Calculated properties

SevenNet-l3i5+D3(BJ) (machine-learned potential) predicts that cubic sodium selenoantimonate has an atomic volume of 24.3 Å³ per atom. Measurements on it find a volume of 26.38 Å³/atom (diffraction). DFT (PBEsol) predicts that Nb3V2W3 in Immm has a θ$_D$ from elastic constants of 346.2 K.